Calculated properties

Crystal; Space group; Case; Theory; Remark; Result; measured
HfNbC2; P4/mmm; +4.5% biaxial strain in the (001) plane; DFT-PBEsol; -; "electronic DOS in a window of about ±0.2 eV centered on the Fermi energy 0.305 states/eV per atom; Fermi velocity averaged over the Fermi surface 6.995 10⁵ m/s; ΔE vs. the undeformed cell 86.37 meV/atom; mean in-plane stress (negative in compression) 23.44 GPa"; -
NbWS3Se; -; 2D form; DFT (LDA); -; electronic DOS in a window of about ±0.2 eV centered on the Fermi energy 0.527 states/eV per atom; -
TiHfCSi; R3m; +4.5% (0001) biaxial strain, out-of-plane dimension fixed; DFT-PBE; -; "electronic DOS in a window of about ±0.2 eV centered on the Fermi energy 0.514 states/eV per atom; Fermi velocity averaged over the Fermi surface 4.237 10⁵ m/s; ΔE vs. the undeformed cell 55.28 meV/atom; mean in-plane stress (negative in compression) 12.75 GPa"; -
Ta3ZrN4; R-3m; at 2 gigapascals; DFT-PBE; -; electronic DOS in a window of about ±0.2 eV centered on the Fermi energy 0.412 states/eV per atom; -
CoPdSi2; P21/m; +0.75% [100] uniaxial strain; DFT-PBE; -; "electronic DOS in a window of about ±0.2 eV centered on the Fermi energy 0.322 states/eV per atom; ΔE vs. the undeformed cell 0.326 meV/atom; axial stress under uniaxial loading (tensile positive) 1.142 GPa"; -
Ru4AgPt; P4/mmm; -; DFT (LDA); -; "electronic DOS in a window of about ±0.2 eV centered on the Fermi energy 2.078 states/eV per atom; largest atomic spin magnetic moment 0.000 Bohr magnetons"; -
HfCoNiSi2; I-4m2; -; DFT-PBEsol; -; electronic DOS in a window of about ±0.2 eV centered on the Fermi energy 0.749 states/eV per atom; -
ordered In0.5Ga0.5P0.5Sb0.5; P3m1; -2% (0001) biaxial strain; DFT-PBE; -; "electronic DOS in a window of about ±0.2 eV centered on the Fermi energy 0.189 states/eV per atom; Fermi velocity averaged over the Fermi surface 3.418 10⁵ m/s; ΔE vs. the undeformed cell 6.906 meV/atom; mean in-plane stress (negative in compression) -1.932 GPa"; -
Pb2SiC; P-6m2; -; DFT (LDA); -; "electronic DOS in a window of about ±0.2 eV centered on the Fermi energy 0.778 states/eV per atom; Fermi velocity averaged over the Fermi surface 3.923 10⁵ m/s"; -
rock-salt CdTe; Fm-3m; -; DFT-PBEsol; -; "electronic DOS in a window of about ±0.2 eV centered on the Fermi energy 0.432 states/eV per atom; Fermi velocity averaged over the Fermi surface 6.001 10⁵ m/s"; -
LaRbSi4; Pmmm; -; DFT-PBEsol; -; electronic DOS in a window of about ±0.2 eV centered on the Fermi energy 0.322 states/eV per atom; -
Co9Ag; Amm2; on the lattice of Co9Cu; DFT-PBE; -; "electronic DOS in a window of about ±0.2 eV centered on the Fermi energy 0.772 states/eV per atom; near-E_F spin polarization -59.80 %; largest atomic spin magnetic moment 1.707 Bohr magnetons"; -
TaNb4N5; P-6m2; +1% uniaxial strain along [11-20]; DFT (r2SCAN); doubtful; electronic DOS in a window of about ±0.2 eV centered on the Fermi energy 0.064 states/eV per atom; -
NbFePb2O6; P4/mmm; -; revTPSS; -; "electronic DOS in a window of about ±0.2 eV centered on the Fermi energy 0.298 states/eV per atom; near-E_F spin polarization -39.62 %; largest atomic spin magnetic moment 3.339 Bohr magnetons"; PbFe0.5Nb0.5O3 (alloy, rhombohedral perovskite, R3): ordered moment = 0.8 μB (polycrystal, for Fe, 77 K, neutron diffraction)
Pd; Fm-3m; -; DFT (LDA); -; "electronic DOS in a window of about ±0.2 eV centered on the Fermi energy 2.078 states/eV per atom; Fermi velocity averaged over the Fermi surface 3.074 10⁵ m/s; Voigt–Reuss–Hill shear modulus 55.05 GPa; VRH-averaged elastic modulus E 152.8 GPa; stiffness matrix element C11 270.4 GPa; stiffness matrix element C12 206.4 GPa"; shear modulus = 48.3 GPa, Young's modulus = 121 GPa (isotropic mean value), C11 = 227.1 GPa (single crystal, 300 K), C12 = 176 GPa (cubic, single crystal, 298 K, adiabatic)
VTiGe2Si2; F222; cell parameters taken from TiTaGe2Si2; vdW-DF; -; electronic DOS in a window of about ±0.2 eV centered on the Fermi energy 0.484 states/eV per atom; -